{"compound": "GaAl2As3", "space_group": "P3m1", "system": "(11-20) surface, 8.0 Å film", "method": "HSE06@PBE", "calculated band-gap energy [eV]": 1.7}
{"compound": "Hf2TaW2C5", "space_group": "C2/m", "method": "r²SCAN", "calculated band-gap energy [eV]": 0.0}
{"compound": "Si2GeSn", "space_group": "Pmm2", "method": "PW91", "remark": "doubtful: so small a gap may close between the k-points", "calculated band-gap energy [eV]": 0.0}
{"compound": "InGaSb2", "space_group": "Pmn21", "method": "GGA-PBE", "calculated band-gap energy [eV]": 0.0, "experiment": "Ga0.5In0.5Sb (alloy, F-43m): band gap 0.34 eV"}
{"compound": "antifluorite potassium chloroplatinate", "system": "(110) surface plane, thickness t = 6.9 Å", "method": "PBE0@PBE", "calculated band-gap energy [eV]": 4.3}
{"compound": "Th-Cd-Cu compound Th4CdCu", "space_group": "I422", "method": "r2SCAN+SOC", "calculated band-gap energy [eV]": 0.0}
{"compound": "germanium monoarsenide", "system": "isolated sheet", "method": "r²SCAN", "calculated band-gap energy [eV]": 1.8}
{"compound": "quartz (silicon dioxide)", "space_group": "P3221", "system": "(0001) surface plane, thickness t = 9.1 Å", "method": "LDA", "calculated band-gap energy [eV]": 3.6, "experiment": "bulk SiO2 (hexagonal, P3121): band gap 8.9 eV (direct)"}
{"compound": "strontium copper antimonide SrCu2Sb2", "space_group": "P4/nmm", "method": "PBE+D3(BJ)", "calculated band-gap energy [eV]": 0.0, "experiment": "band gap 0 eV (a metal, no gap)"}
{"compound": "CsHClF", "space_group": "Ima2", "system": "(010) surface, 10.3 Å film", "method": "LAK", "calculated band-gap energy [eV]": 5.6}
{"compound": "indium gallium oxide InGaO3", "space_group": "R3c", "method": "rSCAN", "calculated band-gap energy [eV]": 2.3, "experiment": "InGaO3 (β-Ga2O3 type, C2/m): band gap 3.3 eV (approximate)"}
{"compound": "yttrium gallium aluminum nitride YGaAlN3", "space_group": "Cc", "method": "HSE06@PBE", "calculated band-gap energy [eV]": 3.8}